Calculated properties

Calculations on TiNbCN (110) (P4/mmm, no. 123) (6.6 Å thick film) with WC yield a work function of 3.34 eV.
Calculations on WMoGeSi3 (010) (Amm2, no. 38) (9.2 Å thick film) with r2SCAN yield a work function of 4.26 eV.
Calculations on RuIrGe2 (010) (Pmn2_1, no. 31) (5.9 Å thick film) with PBE yield a work function of 4.96 eV.
With r²SCAN+rVV10, we obtain for LaNi2P2 (100) (I4/mmm, no. 139) (5.9 Å thick film) a work function of 3.87 eV.
With PBEsol, we obtain for bismuth substituting for titanium (BiTi) in a sheet of TiSe2 (14.3% Bi substitution) a work function of 5.60 eV.
Calculations on ZrWTe8 (110) (P422, no. 89) (9.1 Å thick film) with PBE yield a work function of 3.98 eV.
Calculations on a 2D sheet of CrSbS3 (P3m1, no. 156) (2L) with LDA (remark: doubtful) yield a work function of 5.30 eV.
With PBE, we obtain for the (110) surface of Li2PtSb (F-43m) (4.5 Å film) a work function of 3.67 eV.
With PBE, we obtain for a (100) film of CrO2 (about 9 Å thick) a work function of 6.00 eV.
With LDA, we obtain for Heusler TiNi2Al (110) (8.3 Å thick film) a work function of 4.48 eV.
Calculations on a neutral S-on-W antisite in a sheet of ReMoW2S8 (36-atom cell) with PBEsol yield a work function of 4.35 eV.
With r²SCAN+D3(BJ), we obtain for a film, in (0001) orientation, of K (≈8 Å thick, K → Rb substitution at the outermost K sites) a work function of 2.29 eV.
Calculations on a neutral Cu vacancy in a sheet of CuAl2S4 (28-atom cell) with PBE+D3 (remark: doubtful) yield a work function of 5.34 eV.
Calculations on Bi substituting for Mo in a sheet of WMoTe4 (1 in 6) with r²SCAN+rVV10 yield a work function of 4.76 eV.
Calculations on FePtNi (11-20) (P3m1, no. 156) (6.7 Å thick film) with PBE yield a work function of 4.63 eV.
Experimentally, NbSe2 (P63/mmc) has a work function of 5.9 eV. With optB88-vdW, we obtain for a 2D sheet of NbSe2 (P6_3/mmc, no. 194) (1-layer) a work function of 5.73 eV.
Calculations on a sheet of NbMoSe4 (Cm) (2 layers) with rev-vdW-DF2 yield a work function of 5.75 eV.
Calculations on MnCoPd2 (110) (Pmmm, no. 47) (6.7 Å thick film) with PBE yield a work function of 4.67 eV.
With WC, we obtain for TaWGe4 (100) (Cmmm, no. 65) (7.1 Å thick film) a work function of 4.28 eV.
Experiment gives PdSe2 (puckered pentagonal layered, Pbca) a work function of 4.88 eV (film, 20 layers, Kelvin probe force microscopy). With PBE, we obtain for the (110) surface of PdSe2 (Pa-3) (6.6 Å film) a work function of 4.97 eV.
With MS2, we obtain for a sheet of NbSSe (P63mc) (1 layer) (remark: doubtful) a work function of 5.96 eV.
With PBE, we obtain for the (100) surface of VTiGe2 (Immm) (7.1 Å film) a work function of 4.06 eV.
With r2SCAN, we obtain for a neutral S vacancy (3-fold site) in a sheet of NiGa2S4 (28-atom cell) (remark: doubtful) a work function of 5.17 eV.
With PBEsol, we obtain for RuNiSi4 (101) (P4/mmm, no. 123) (12.7 Å thick film) a work function of 5.04 eV.
Calculations on TiZrN2 (110) (P4/mmm, no. 123) (8.8 Å thick film) with PBEsol yield a work function of 2.38 eV.
Calculations on a 2D sheet of Y4ClF3 with PBEsol yield a work function of 3.48 eV.
With r2SCAN, we obtain for FeB-type ZrSi (001) (5.3 Å thick film) a work function of 3.96 eV.
Calculations on NiPb3P4 (100) (I-42m, no. 121) (14.8 Å thick film) with r2SCAN yield a work function of 4.32 eV.
Calculations on MgZnSe2 (110) (P4/mmm, no. 123) (13.6 Å thick film) with PBEsol (remark: doubtful: the k-mesh, or the interpolation on it, may be too coarse) yield a work function of 5.12 eV.
Calculations on a film, in (100) orientation, of WIr (with a thickness of about 11 Å) with r2SCAN yield a work function of 5.06 eV.
Calculations on ZrVP (100) (Pnma, no. 62) (6.6 Å thick film) with revPBE yield a work function of 4.08 eV.
Calculations on bismuth substituting for molybdenum (BiMo) (next to 4 S and 2 Se) in a sheet of MoSSe (12.5% Bi substitution) with r2SCAN yield a work function of 5.48 eV.